| Crystal | Space group | Case | Method | Remark | Result | expt. |
|---|---|---|---|---|---|---|
| LaCuSb2 | P4/nmm | neutral La vacancy, 32-atom cell, from the pure elements | r2SCAN | doubtful: it includes the strain energy of another functional's geometry | formation energy E_f 4.43 eV | - |
| wurtzite ZnS | P63mc | (10-10) surface, 10.0 Å film | LDA | doubtful: it includes the strain energy of another functional's geometry | γ_surf 0.65 J/m² | - |
| ordered InTe0.5Se0.5 | R3m, rhombohedral | - | PBE+D3 | without LO-TO splitting | highest-frequency Γ mode without LO–TO splitting 209 cm^-1 | - |
| 2H-TaS2 | P63/mmc | sheet, 3 layers | PBE | - | work function 6.01 eV | TaS2 (P63/mmc): work function 5.6 eV |
| S2TlY | R-3m, rhombohedral | - | r2SCAN | - | average volume per atom 26.2 Å^3/atom | - |
| In3GaS4 | - | sheet | PBEsol | - | cell length a 3.763 Å; lattice parameter b 6.535 Å; mean distance to the closest neighbouring atom 2.447 Å; height difference Δz between the highest and lowest atoms 5.147 Å; mean S–neighbor distance (3 nearest neighbors) 2.474 Å | - |
| Al2AsInSb2(010) surface | Cm, monoclinic | 8.7 Å thin film | revTPSS | doubtful: it includes the strain energy of another functional's geometry | γ_surf 0.50 J/m² | - |
| ordered PtS0.5Se1.5 | Pm, monoclinic | - | r2SCAN+D3(BJ) | doubtful: the average over energy may be far from the value at the Fermi level itself, and can even change the other way | DOS near E_F (about ±0.4 eV) 0.153 states/eV per atom | - |